Calculated properties

vdW-DF predicts that a neutral W-site vacancy (VW) in hexagonal ordered Mo0.5W0.5Se2 (P-6m2) (24-atom host supercell, chemical potentials taken from the elemental phases) (remark: doubtful: it includes the strain energy of another functional's geometry) has an E_f of 3.66 eV.

PBE predicts that the (11-20) surface of Ge3C (P3m1) (3.6 Å film) (remark: doubtful: it includes the strain energy of another functional's geometry) has a γ_surf of 0.37 J m⁻².

PET-MAD-S 1.6 (machine-learned potential) gives trigonal Sc3CuRu2 (P-3m1) a volume of 16.4 A^3/atom.

MACE-MPA-0+D3(BJ) (machine-learned potential) predicts that a neutral Ti vacancy in TiSnS3Se (P3m1) (24-atom cell, from the pure elements) has an E_f of 6.26 eV.

PBEsol gives triclinic ordered In0.5Ga0.5AlSe3 (P1) a lattice constant a of 3.836 Å, a b-axis lattice constant of 6.135 Å and a c of 10.97 Å.

PBE gives wurtzite AlAs (10-10) (P63mc) (d_slab = 7.0 Å) a γ_surf of 0.61 J m⁻².

PBEsol predicts that rhombohedral AgInTe2 (11-20) (R3m) (d_slab = 4.4 Å) has a γ_surf of 0.30 J m⁻².

LDA predicts that trigonal AuCuSnBi (11-20) (P3m1) (d_slab = 8.7 Å) has a calculated band gap of 0.00 eV.

PBEsol predicts that a neutral Cl-site vacancy (VCl) (6-fold site) in Suzuki-type Li6MgCl8 (Fm-3m) (periodic cell with 30 atoms) has a total magnetization of the cell of 1 μ_B and a largest atomic spin magnetic moment of 0.015 μ_B.

MACE-MPA-0 (machine-learned potential) gives the (100) surface of InGaAlAs3 (Imm2) (8.2 Å film) a γ_surf of 0.52 J m⁻².

PBE predicts that Cs4H4SeS3O16 (P1) has a volume of 18.4 A^3/atom.

PBE predicts that a neutral In-site vacancy (VIn) (site 2 of 3) in rhombohedral ordered In1.5Al0.5O3 (R3) (periodic cell with 40 atoms) has an average outward displacement of the defect's nearest neighbors of 0.178 Å and a largest displacement of a host atom of 0.383 Å.

PBE gives orthorhombic TiVO4 (100) (Pmn21) (d_slab = 8.7 Å) a γ_surf of 0.96 J m⁻².

LDA gives As substituting for S (site 4 of 4) in Ga2SeS (P3m1) (1 in 12) a calculated largest energy gap near the Fermi level of 0.360 eV and a calculated highest occupied to lowest unoccupied eigenvalue gap of 0.000 eV.

optB88-vdW gives a thin (001)-oriented layer of TaC (≈11 Å thick, Ta → Hf substitution at the outermost Ta sites) a D(E) averaged from about 0.2 eV below to about 0.2 eV above EF of 0.314 states/eV per atom.

Experiment gives ZrTe (Pnma) a volume of 24.20 Å³/atom (293 K, diffraction). PBE gives MnP-type ZrTe a volume of 24.8 A^3/atom.

PBEsol predicts that Y substituting for Sr (site 1 of 2) in SrTaNO2 (C2/m) (1 in 8) has a lattice constant a of 11.34 Å, a b-axis lattice constant of 7.986 Å, a c of 5.705 Å, a ⟨d⟩ from the doped site to its 12 NNs of 2.788 Å and a ΔV/V (per-atom volumes) of -0.990 %.

PBE gives tetragonal TiCrN2 (110) (P4/mmm) (d_slab = 4.2 Å) an average nearest-neighbor distance of 2.046 Å, a distance between the top and bottom atomic planes of the slab of 2.171 Å and a minimum interatomic distance of 2.000 Å.

PBEsol gives Sc-site Pb (PbSc) in a sheet of ScSbS3 (Pb doping level: 25%) (remark: doubtful: the moment doesn't fit the electron count, so bands are partly filled on this k-mesh) a total magnetization of the cell of 0.556 μ_B and a largest atomic spin magnetic moment of 0.071 μ_B.

PBEsol gives trigonal ThRhGa (P31m) a D(E) averaged from about 0.4 eV below to about 0.4 eV above EF of 0.642 states/eV per atom.

PET-MAD-S 1.6+D3(BJ) (machine-learned potential) gives ZnGeBr6 (R3) a second-order elastic constant C44 of 5.05 GPa and a Poisson's ratio (Voigt–Reuss–Hill average) of 0.271.

PBEsol gives cubic NiAg3 (111) (Pm-3m) (d_slab = 4.5 Å) a γ_surf of 1.19 J m⁻².

r2SCAN+D3(BJ) gives S-site Br (BrS) (site 3 of 3) in trigonal Hf2SnS6 (P-3m1) (1 out of 24) (remark: doubtful) a total magnetization of the cell of 0.194 μ_B and a largest atomic spin magnetic moment of 0.030 μ_B.

PBE+D3(BJ) predicts that a freestanding sheet of monoclinic WTeSe (C2/m) (1 monolayer) has a direction-averaged hole mass mh (harmonic mean) of 0.457 m_0.